Calculated properties

[PET-OMat-S (machine-learned potential)] zinc-blende cadmium(II) oxide, under biaxial strain of +1.5% in the (001) plane, other dimensions fixed (remark: without LO-TO splitting): top zone-centre optical mode = 297 cm^-1; vs measured: unstrained CdO (rocksalt, Fm-3m): highest zone-centre phonon = 262 cm⁻¹ (infrared measurements)
[GGA-PBE] Pt10In2CS (space group Pmmm): cell volume per atom = 16 Å3/atom
[PBE+D3(BJ)] NbWO4 (space group P-6m2), +0.5% biaxial strain in the (0001) plane: cell volume per atom = 12 Å3/atom
[CHGNet 0.3.0 (machine-learned potential)] CaCoNiP2 (space group I-4m2), +2.4% [001] uniaxial strain: cell volume per atom = 14 Å3/atom
[PET-OMat-S (machine-learned potential)] SmO (space group Fm-3m): cell volume per atom = 15 Å3/atom; vs measured: volume = 15.52 Å³/atom (diffraction)
[LDA] titanium monosilicide (TiSi) (space group Cmmm), -1.6% [001] uniaxial strain: lowest zone-center optical phonon frequency (negative if imaginary) = 151.7 cm^-1
[HSE06] chromium tantalate (CrTaO4) (space group Cmmm) (remark: doubtful: the step to a band edge, which was taken from another method's bands, may not hold here): theoretical band gap = 2.3 eV; vs measured: CrTaO4 (alloy, P42/mnm): band gap = 2.82 eV (UV-vis diffuse reflectance)
[GGA-PBEsol] sigma-nickel diphosphate, biaxial ε_∥ = +2%, (001) plane (remark: not the ground state): cell volume per atom = 10 Å3/atom; vs measured: unstrained Ni2P2O7 (P21/c): volume = 10.42 Å³/atom (diffraction)
[GGA-PBE] GeSi7 (space group P-4m2): Hill-averaged shear modulus G_H = 61.18 GPa, Hill Young's modulus E_H = 148.2 GPa, single-crystal elastic constant C11 = 175.4 GPa, single-crystal elastic constant C12 = 27.34 GPa, single-crystal elastic constant C13 = 54.14 GPa
[MACE-MPA-0 (machine-learned potential)] Si3C (space group R3m): cell volume per atom = 15 Å3/atom
[PET-MAD-S 1.6+D3(BJ) (machine-learned potential)] In2TeSe (space group R3m): Hill-averaged shear modulus G_H = 14.36 GPa, Hill Young's modulus E_H = 36.56 GPa, single-crystal elastic constant C11 = 61.85 GPa, single-crystal elastic constant C12 = 19.98 GPa, single-crystal elastic constant C13 = 12.55 GPa, single-crystal elastic constant C33 = 37.19 GPa
[GGA-PBE] GaInO3 (space group R-3c): effective mass of electrons = 0.15 m0